We ran LDA on C5H3ClN2O2 (space group P1) (at 4 GPa) and found that its volume is 8.9 Å³/atom. As measured, C5H3ClN2O2 (P1) at ambient pressure has a volume of 11.50 Å³/atom (100 K, diffraction).
We ran HSE06 on Cu2ScAlSe4 (space group I-42m) (+1.5% biaxial strain in the (001) plane) and found that its volume is 23.4 Å³/atom.
When CdHg4Se3Te2 (space group Imm2) (+1.6% biaxial strain in the (001) plane, other dimensions held) is calculated with r2SCAN, the mean distance to the nearest neighbour is 2.748 Å, the shortest distance from Cd to its first shell of neighbours is 2.710 Å and the longest distance from Cd to its first shell of neighbours is 2.846 Å.
We ran r2SCAN on cubic PdAg (space group Pm-3m, cubic) and found that its density is 10.99 g/cm³, its mean distance to the nearest neighbour is 2.760 Å, its lattice constant a is 3.188 Å and its mean distance from the Ag site to its 8 nearest neighbours is 2.760 Å.
We ran PBEsol on orthorhombic Ti3GaC (space group Cmcm, orthorhombic) (remark: without LO-TO splitting) and found that its highest zone-center phonon frequency is 653 cm-1.
When MgZn3O4 (space group P-4m2) is calculated with MS2, the volume is 11.9 Å³/atom.
When hexagonal MnAl2 (space group P6/mmm, hexagonal) is calculated with rSCAN (remark: not the ground state), the net magnetic moment is 1.05 μB/atom.
When monoclinic Fr2Cs3RbH6 (space group Cm, monoclinic) is calculated with HISS, the volume is 31.7 Å³/atom.
We ran r2SCAN on tetragonal Mg2CdZnTe4 (space group P-4m2, tetragonal) (biaxially strained by +1% in the (110) plane) and found that its static dielectric constant is 9.0.
When rhombohedral NaLi2O3 (space group R32, rhombohedral) is calculated with HSE06, the volume is 10.3 Å³/atom.
When SrNb2Se6 (space group C2/m) is calculated with r2SCAN, the formation energy is -1.04 eV/atom.
When rhombohedral Hg4ZnSe2Te3 (space group R3m, rhombohedral) is calculated with LDA, the volume is 30.3 Å³/atom.
We ran PBEsol on MgCd4Se5 (space group R3m) and found that its elastic constant C13 is 35.98 GPa, its elastic constant C33 is 79.84 GPa, its elastic constant C44 is 13.25 GPa, its Poisson's ratio (Hill average) is 0.364, its longitudinal speed of sound in a polycrystal is 3.704 km/s and its transverse speed of sound in a polycrystal is 1.715 km/s.
When rhombohedral Ba2AuN (space group R-3m, rhombohedral) is calculated with PET-MAD-S 1.6 (machine-learned potential) (remark: without LO-TO splitting), the highest zone-center phonon frequency is 329 cm-1.
When monoclinic InGa2Al3As4Sb2 (space group Cm, monoclinic) is calculated with r2SCAN0, the calculated band gap is 1.73 eV.
When orthorhombic LaRu2Ge2N (space group Fmmm, orthorhombic) is calculated with r2SCAN+rVV10+SOC, the calculated band gap is 0.00 eV.
When ZrTiAu8 (space group P4/m) is calculated with PBEsol+DMFT, the largest lasting moment of a d shell in the paramagnet is 0.382 μB, the largest instantaneous moment of a d shell is 1.685 μB and the mass enhancement of the quasiparticles is 1.222.
We ran HSE06 on tetragonal ScAg2Ga (space group P4/mmm, tetragonal) and found that its density of states within about 0.2 eV of the Fermi level is 0.341 states/eV per atom and its mean Fermi velocity is 6.224 10⁵ m/s.
When tetragonal MgLa3Y2 (space group P4/mmm, tetragonal) is calculated with AM05+U, the volume is 32.3 Å³/atom.
We ran HSE06 on tetragonal Sr2ScAgF8 (space group I4/mmm, tetragonal) and found that its calculated band gap is 5.29 eV.
When In4Al3N6As (space group R3m) is calculated with r2SCAN, the formation energy is -0.46 eV/atom.
When cubic PdMn7 (space group Fm-3m, cubic) is calculated with HISS (remark: doubtful: the cells may be in different spin or electronic states, so their differences needn't come from the stated change), the net magnetic moment is 3.34 μB/atom.
We ran PBEsol on monoclinic Al6AsP2Sb3 (space group C2/m, monoclinic) and found that its density of states within about 0.4 eV of the Fermi level is 0.356 states/eV per atom.
We ran LDA on tetragonal NbRu2Fe (space group I4/mmm, tetragonal) and found that its net magnetic moment is 1.09 μB/atom.